DFT results

Crystal	Symmetry	Theory	Formation energy [eV/atom]	measured
CuP3Se2S6	P21212	r2SCAN meta-GGA	-0.19	-
BaHf(BO3)2	R-3c	PBE0	-3.10	-
Ir₃WSi₄	#11	r2SCAN meta-GGA	-0.58	-
SnZnAu₃Fe₃Mo	#156	r2SCAN meta-GGA	0.13	-
RuZn₃O₅	#25	r2SCAN meta-GGA	-1.46	-
NiCo₃La₂B₄	#21	r2SCAN meta-GGA	-0.44	-
VSiO₃	#15	r2SCAN+U	-2.74	-
BiSnTe3	R-3	r2SCAN+rVV10	-0.21	-
aluminium orthophosphate	#160	r2SCAN meta-GGA	-2.65	AlPO4 (P3221): formation enthalpy = -1734 kJ/mol, or -2.995 eV/atom (298.15 K, HF solution calorimetry of Juza et al.)
Cr₃CaRb₃CsBr₆Cl₆	#1	r2SCAN+rVV10	-1.83	-
Cr₂TiZrGe₂	#129	r2SCAN meta-GGA	-0.51	-
Mg₂SrO₃	#12	r2SCAN meta-GGA	-2.68	-
Nb₅O₆	#12	r2SCAN meta-GGA	-2.27	-
FeCoCsO₄	#33	HSE06 hybrid DFT	-1.45	-
NbK₂Se₃	#193	r2SCAN+rVV10	-1.16	-
Pt₂Ni₁₃	#2	r2SCAN meta-GGA	0.04	-